First-principles data

| formula | space group | system | method | remark | result | lab value |
|---|---|---|---|---|---|---|
| Mo1 S4 W1 | #8 | - | DFT (PBE) | - | directional harmonic mean hole mass ⟨1/m_h*⟩⁻¹ 0.700 mₑ | - |
| LiLaMo2O8 | I-4 | at 4 GPa | DFT (PBEsol) | doubtful | directional harmonic mean hole mass ⟨1/m_h*⟩⁻¹ 1.974 mₑ | - |
| S1 Se1 Sn1 Zn1 | #160 | - | vdW-DF-cx | - | directional harmonic mean hole mass ⟨1/m_h*⟩⁻¹ 0.552 mₑ | - |
| cubic PbHfO3 | - | - | DFT (PBE) | doubtful | directional harmonic mean hole mass ⟨1/m_h*⟩⁻¹ 1.635 mₑ | - |
| La1 O3 Sc1 | #10 | - | WC | - | directional harmonic mean hole mass ⟨1/m_h*⟩⁻¹ 1.572 mₑ | - |
| ScB7N8 | Cm | - | DFT-LDA | doubtful | directional harmonic mean hole mass ⟨1/m_h*⟩⁻¹ 1.600 mₑ | - |
| Bi1 Na1 S1 Se1 | #109 | (110)-plane biaxial strain: -0.5% | DFT (PBEsol) | - | directional harmonic mean hole mass ⟨1/m_h*⟩⁻¹ 0.129 mₑ; strain-induced change in total energy 0.372 meV per atom; direction-averaged in-plane stress σ_ip (positive for tension) -0.369 GPa | - |
| Au6 K1 Rb1 S4 | #8 | under uniaxial strain of -1.5% in the [001] direction | DFT (PBE) | - | directional harmonic mean hole mass ⟨1/m_h*⟩⁻¹ 1.520 mₑ; strain-induced change in total energy 0.112 meV per atom; longitudinal stress in uniaxial tension (+) or compression (−) -0.079 GPa | - |
| Hf1 O8 Zr3 | #166 | - | DFT (PBEsol) | - | directional harmonic mean hole mass ⟨1/m_h*⟩⁻¹ 0.704 mₑ | - |
| S4 Sn1 Sr2 | #40 | (010)-plane biaxial strain: +1.2% | mBJ | - | directional harmonic mean hole mass ⟨1/m_h*⟩⁻¹ 1.374 mₑ | - |
| As3 Ga4 P1 | #8 | (001)-plane biaxial strain: -2% | DFT (PBEsol) | - | directional harmonic mean hole mass ⟨1/m_h*⟩⁻¹ 0.151 mₑ; strain-induced change in total energy 8.315 meV per atom; direction-averaged in-plane stress σ_ip (positive for tension) -3.005 GPa | - |
| N2 O1 Si2 | #44 | - | DFT (PBE) | doubtful | directional harmonic mean hole mass ⟨1/m_h*⟩⁻¹ 2.166 mₑ | - |
| Ga1 In1 O3 | #155 | (0001)-plane biaxial strain: +1% | DFT (PBEsol) | doubtful | directional harmonic mean hole mass ⟨1/m_h*⟩⁻¹ 2.034 mₑ | - |
| O8 Si1 Sn3 | #65 | at p = 5 GPa | AM05 | - | directional harmonic mean hole mass ⟨1/m_h*⟩⁻¹ 1.504 mₑ | - |
| LaYO3 | P3m1 | - | rSCAN | - | directional harmonic mean hole mass ⟨1/m_h*⟩⁻¹ 1.206 mₑ | - |
| Ge1 Si3 | #6 | - | DFT (PBE) | - | directional harmonic mean hole mass ⟨1/m_h*⟩⁻¹ 0.178 mₑ | - |
| Cd1 F2 | #136 | (001)-plane biaxial strain: +1.2% | DFT (PBE) | doubtful | directional harmonic mean hole mass ⟨1/m_h*⟩⁻¹ 1.553 mₑ | - |
| Pb7 S4 Se3 | #166 | under uniaxial strain of +0.75% in the [0001] direction | DFT (PBE) | - | directional harmonic mean hole mass ⟨1/m_h*⟩⁻¹ 0.140 mₑ; strain-induced change in total energy 0.236 meV per atom; longitudinal stress in uniaxial tension (+) or compression (−) 0.378 GPa | - |
| HfZr3S8 | I-42m | at 1.5 GPa | DFT (PBEsol) | - | directional harmonic mean hole mass ⟨1/m_h*⟩⁻¹ 0.389 mₑ | - |
| InGa4AlN6 | Cm | - | DFT-LDA | - | directional harmonic mean hole mass ⟨1/m_h*⟩⁻¹ 0.509 mₑ | - |
| F4 Na1 Sc1 | #166 | - | DFT (PBEsol) | doubtful | directional harmonic mean hole mass ⟨1/m_h*⟩⁻¹ 2.545 mₑ | - |
| BaSnP2O8 | C2/m | +0.8% uniaxial strain along [001] | DFT (PBEsol) | doubtful | directional harmonic mean hole mass ⟨1/m_h*⟩⁻¹ 2.288 mₑ | - |
| Mo1 S1 Se3 W1 | #156 | under uniaxial strain of +3% in the [0001] direction | GLLB-SC | doubtful | directional harmonic mean hole mass ⟨1/m_h*⟩⁻¹ 0.654 mₑ | - |
| 2H-WSe2 | - | - | rVV10 | - | directional harmonic mean hole mass ⟨1/m_h*⟩⁻¹ 0.888 mₑ; modulus of rigidity (Hill average) 33.85 GPa; Young's modulus (Voigt–Reuss–Hill average) 83.30 GPa; elastic tensor component C11 176.1 GPa; elastic tensor component C12 37.75 GPa | WSe2 (P63/mmc): Young's modulus = 258.6 GPa (monolayer); WSe2 (single layer, P63/mmc): hole mass = 0.54 m_e (monolayer, film, ARPES) |
| CaF2 | Fm-3m | +6.75% shear strain between [001] and [110] | DFT (PBEsol) | doubtful | directional harmonic mean hole mass ⟨1/m_h*⟩⁻¹ 1.918 mₑ | - |
| Mo1 O4 W1 | #187 | - | rev-vdW-DF2 | - | directional harmonic mean hole mass ⟨1/m_h*⟩⁻¹ 0.500 mₑ | - |
| zuktamrurite (FeP2) | - | - | DFT (PBE) | doubtful | directional harmonic mean hole mass ⟨1/m_h*⟩⁻¹ 1.659 mₑ | - |
| Sr2ZrTiO6 | I4/m | - | DFT (PBEsol) | doubtful | directional harmonic mean hole mass ⟨1/m_h*⟩⁻¹ 2.093 mₑ | - |
| 24R-SiC | R3m | +1.5% biaxial strain in the (0001) plane | optB88-vdW | - | directional harmonic mean hole mass ⟨1/m_h*⟩⁻¹ 0.532 mₑ | unstrained SiC (6H, P63mc): hole mass = 1 m_e (single overall value) |
| Ge1 O4 Ti1 | #216 | using the SiGeO4 cell parameters | MS2 | doubtful | directional harmonic mean hole mass ⟨1/m_h*⟩⁻¹ 2.362 mₑ | - |
| Ba2 O9 Pb1 Sn3 | #123 | at p = 10 GPa | mBJ | - | directional harmonic mean hole mass ⟨1/m_h*⟩⁻¹ 2.019 mₑ | - |
| Nb1 O10 Ta2 V1 | #6 | (100)-plane biaxial strain: -1% | DFT (PBE) | doubtful | directional harmonic mean hole mass ⟨1/m_h*⟩⁻¹ 3.413 mₑ | - |